Within LAK, W (Im$\bar{3}$m) is found to have an atomic volume of 16.5 Å^3/atom. Experimentally, it has a volume of 15.85 Å³/atom (diffraction).

Within r²SCAN, TiNbSiGe (Pmm2) is found to have an enthalpy of formation of -0.42 eV atom⁻¹.

Within GGA-PBE, wurtzite ZnO is found to have a calculated E$_g$ of 0.82 eV. In experiments on it, the band gap is 3.4 eV (0 K).

Ni$_2$MgSn (Fm$\bar{3}$m) was studied in GGA-PBEsol, where its density of states N(E) averaged over approximately E$_F$ ± 0.2 eV equals 0.519 states/eV per atom and its ⟨v$_F$⟩ equals 6.333 10⁵ m/s.

GeSc$_2$Se$_2$Te$_2$ (I$\bar{4}$m2) was studied in PET-MAD-S 1.6 (machine-learned potential), where its lowest optical phonon frequency at Γ (imaginary shown as negative) equals -97.01 cm⁻¹.

Within PET-OMAD-S (machine-learned potential), W$_3$Cu (P2/m) is found to have an enthalpy of formation of 0.29 eV atom⁻¹.

diamond cubic Sn was studied in WC, where its density of states at the Fermi level equals 0.078 states/eV per atom.

Within GGA-PBE, BaZnO$_2$ (P3$_1$21) is found to have a calculated E$_g$ of 2.34 eV.